Computed values

Zr4AsSe5 [C2/m] by HSE06 -> volume per atom 23 Å3/atom
In₃HgIr₄ [P4/mmm] by PBEsol -> volume per atom 17 Å3/atom
AgRbC₂ [P4₂/mmc] by LDA (remark: doubtful: it relaxed to a cell whose proportions differ from the given one's by over 8%) -> volume per atom 24 Å3/atom
Y₈C₂BiPb₃ [Amm2], (001)-plane biaxial strain: -0.8% by PBEsol -> volume per atom 25 Å3/atom
MgPb4S5 [R-3m] by r²SCAN -> volume per atom 25 Å3/atom
CoOBr [Pmmn] by r2SCAN+rVV10 -> volume per atom 15 Å3/atom
Al₄In₂CdLa [P4/mmm], +1.5% [110] uniaxial strain by r²SCAN -> volume per atom 23 Å3/atom
V3Mo2 [R-3m] by PBEsol -> volume per atom 14 Å3/atom
ordered Si₀.₄Ge₀.₆ [R3m], at 3 GPa by HSE06 -> volume per atom 21 Å3/atom
ZnBa₂SO₆ [R3̄m] by PBEsol -> volume per atom 12 Å3/atom
C₇H₈N₄S [P2₁] by rVV10 (remark: doubtful: the cell isn't fully relaxed) -> volume per atom 10 Å3/atom [lab value: volume 10.49 Å³/atom (296 K, diffraction)]
BiTaTi₂Zr₄ [Amm2] by r²SCAN -> volume per atom 21 Å3/atom